KGe2V3O9 in P63/mmc, #194 was studied in r2SCAN+U, where its volume equals 13.7 Å3/atom.
Within r2SCAN, ZrMoN2 in Pnma is found to have a volume of 11.0 Å3/atom.
La3BeCrS7 in P63, #173 was studied in r2SCAN, where its volume equals 22.4 Å3/atom.
Within r2SCAN, LiAgGeF6 in P-31c is found to have a volume of 13.0 Å3/atom.
Within r2SCAN+rVV10, AgZnInTe3 in Cm, #8 is found to have a volume of 31.7 Å3/atom.
YMoB4 in Pbam, #55 was studied in r2SCAN+rVV10, where its volume equals 10.5 Å3/atom. In experiments on YMoB4 (Pbam), the volume is 10.51 Å³/atom (diffraction).
Within r2SCAN+rVV10, NiIr3 in I4/mmm, #139 is found to have a volume of 13.3 Å3/atom.
ilmenite-type magnesium metagermanate was studied in HSE06+D3, where its volume equals 9.4 Å3/atom. Measurements on MgGeO3 (R-3) find a volume of 9.67 Å³/atom (diffraction).
Within r2SCAN, Co7Ge3 in C2/m is found to have a volume of 11.5 Å3/atom.
ordered Hg0.5Cd0.5Te0.5S0.5 in R3m, #160 was studied in r2SCAN+rVV10, where its volume equals 29.7 Å3/atom.
Within HSE06, CsLa2CuSe4 in Cmcm, #63 is found to have a volume of 30.6 Å3/atom. Experimentally, it has a volume of 29.83 Å³/atom (diffraction).
Sr2Ca(BO3)2 in C2/c was studied in r2SCAN, where its volume equals 13.0 Å3/atom.
CaAg2Al3 in P6/mmm, #191 was studied in r2SCAN, where its volume equals 19.2 Å3/atom.
Within r2SCAN+rVV10, HgGeSe in P21/m, #11 is found to have a volume of 24.3 Å3/atom.
CaLa4Si3O13 in P-3, #147 was studied in r2SCAN, where its volume equals 13.8 Å3/atom.
Within r2SCANh, SrZn2O3 in Pmn21, #31 is found to have a volume of 13.7 Å3/atom.
Within optB86b-vdW, 2H-WS2 in P63/mmc is found to have a volume of 18.1 Å3/atom. Measurements on it find a volume of 17.68 Å³/atom (diffraction).
Sb2OSe2 in C2/m, #12 was studied in r2SCAN+rVV10, where its volume equals 24.0 Å3/atom.
Within r2SCAN+U, Al9CrO12(BO3)2 in P1, #1 is found to have a volume of 11.1 Å3/atom.
LaTiSbO6 in P312, #149 was studied in HSE06, where its volume equals 13.5 Å3/atom.
SrPt6As2 in Pa-3, #205 was studied in r2SCAN, where its volume equals 18.4 Å3/atom.
GeP2S6 in R3, #146 was studied in r2SCAN+rVV10, where its volume equals 21.2 Å3/atom.
ordered Y2Se0.5S2.5 in C2/m, #12 was studied in r2SCAN, where its volume equals 26.4 Å3/atom.
ScIrSi in Pnma, #62 was studied in r2SCAN, where its volume equals 15.9 Å3/atom.